At the PET-OMat-S (machine-learned potential) level, Hf3NbZn8 in P3m1 shows a mean atomic volume of 16.2 Å3/atom.

According to TM, SmAuO3 in Pm-3m has a mean atomic volume of 13.6 Å3/atom.

At the DFT (PBEsol) level, NbMoRuNi in F-43m shows a mean atomic volume of 14.2 Å3/atom.

According to HSE06+D3, C4H10N4O2 in P-1 (at 4 GPa) has a mean atomic volume of 7.1 Å3/atom.

At the SevenNet-0 (machine-learned potential) level, Mg2Cd3ZnO6 in P2/m shows a mean atomic volume of 12.3 Å3/atom.

According to MACE-MPA-0 (machine-learned potential), CdSb2O6 in P-31m has a mean atomic volume of 13.4 Å3/atom.

According to AM05, BaMgAuSi2 in I-4m2 has a mean atomic volume of 21.3 Å3/atom.

According to r2SCAN meta-GGA, Cd3Hg2Se4Te in Imm2 has a mean atomic volume of 30.3 Å3/atom.

Measurements on BaGe4O9 (P3) find a volume of 13.17 Å³/atom (diffraction). According to rigid-ion Morse (force field), barium tetragermanate (BaGe4O9) in P321 has a mean atomic volume of 14.0 Å3/atom.

According to r2SCAN+SOC, Ti4W5 in P-3m1 (+2% biaxial strain in the (10-10) plane) has a mean atomic volume of 16.3 Å3/atom.

At the r2SCAN meta-GGA level, SrZnC2O6 in R-3 shows a mean atomic volume of 11.6 Å3/atom.

According to rev-vdW-DF2, TlNbOBr4 in C2 (-0.8% biaxial strain in the (010) plane) has a mean atomic volume of 26.8 Å3/atom.

At the PBEsol+D3(BJ) level, MgCd5S4Te2 in P3m1 shows a mean atomic volume of 26.4 Å3/atom.

At the r2SCAN+rVV10 level, FeIr4Cd3 in P4/mmm shows a mean atomic volume of 15.5 Å3/atom.

According to vdW-DF3-opt2, AuIF6 in Immm has a mean atomic volume of 21.7 Å3/atom.

In experiments on Sc2Si2O7 (C2/m), the volume is 11.47 Å³/atom (diffraction). At the MACE-MPA-0 (machine-learned potential) level, thortveitite (scandium pyrosilicate) shows a mean atomic volume of 11.9 Å3/atom.